Simulation summary

## LaCu₂PS₂ [I4/mmm]
MACE-MPA-0 (machine-learned potential) results
ΔEf: -0.49 eV atom⁻¹

## PbSi₃C₂Ge₂ [P3m1]
revPBE+D3(BJ) results
D(E) averaged from about 0.2 eV below to about 0.2 eV above EF: 0.133 states/eV per atom
shear modulus (VRH average): 49.52 GPa
VRH-averaged elastic modulus E: 123.8 GPa
elastic constant C11: 135.3 GPa
elastic constant C12: 61.64 GPa
elastic constant C13: 28.54 GPa

## Hg2STe [P4/mmm]
PBE results
mass density: 9.113 g/cc
avg. NN distance rNN: 2.941 Å
length of lattice vector a: 4.159 Å
length of lattice vector c: 5.907 Å
average distance from the Hg site to its 6 nearest neighbors: 2.945 Å

## LaNi3Ga2 [P-62m]
PBE results
ΔEf: -0.52 eV atom⁻¹

## Pd₆Ge₂Si [P6̄], (0001)-plane biaxial strain: +0.5%
SCAN results
D(E) averaged from about 0.2 eV below to about 0.2 eV above EF: 0.205 states/eV per atom

## rutile VO₂, uniaxially strained by +2.4% along [001]
PBEsol results
atomic volume: 9.7 Å³/atom
experimental value: unstrained VO2 (P42/mnm): volume = 9.77 Å³/atom (diffraction)

## L12-ordered AgAu₃, (001)-plane biaxial strain: +1%
EAM (force field) results
atomic volume: 16.9 Å³/atom

## FeHfNb₂O₈ [P2]
PBE+U results
maximum site-projected spin moment: 3.750 μB

## Co₂AgCu [R3m], (0001)-plane biaxial strain: -1%
EAM (force field) results
atomic volume: 12.9 Å³/atom

## CoPd3GeSi3 [Pm], -1% biaxial strain in the (001) plane
PBEsol results
maximum first-shell Ge–neighbour separation r_max: 2.536 Å
strain perpendicular to the (001) plane: 1.117 %

## ZnGeSe₂ [R3̄m]
PET-MAD-S 1.6 (machine-learned potential) results
shear modulus (VRH average): 33.26 GPa
VRH-averaged elastic modulus E: 86.19 GPa
elastic constant C11: 117.1 GPa
elastic constant C12: 51.05 GPa
elastic constant C13: 45.27 GPa
elastic constant C33: 115.3 GPa

## AgWP₂Se₆ [C2]
rev-vdW-DF2 results
average distance from the W site to its 6 nearest neighbors: 2.555 Å